DFT results

Compound & Space group & Case & measured & Theory & Remark & Volume [Å³ per atom] \\
\hline
Ni3ZnC & Pm-3m & - & - & HSE06 hybrid DFT & - & 10 \\
Pt$_{3}$CoO$_{6}$ & Cmmm & at 4 GPa & - & HSE06 hybrid DFT & not the ground state & 11 \\
VZrP & P-62m & - & VZrP (Pnma): volume = 15.39 Å³/atom (diffraction) & DFT (PBEsol) & - & 15 \\
Au$_{2}$Nb$_{2}$TaHf$_{3}$ & I4mm & - & - & MS1 & - & 19 \\
AuFrS & Cmcm & - & - & r²SCAN+rVV10 & - & 37 \\
MgV$_{2}$O$_{6}$ (magnesium metavanadate) & Amm2 & - & MgV2O6 (C2/m): volume = 11.28 Å³/atom (diffraction) & HISS & - & 15 \\
beta-zinc molybdenum oxide & - & - & ZnMoO4 (P-1): volume = 14.27 Å³/atom (diffraction) & HSE06 hybrid DFT & - & 11 \\
BeZn3Te4 & P-4m2 & - & - & DFT-LDA & - & 26 \\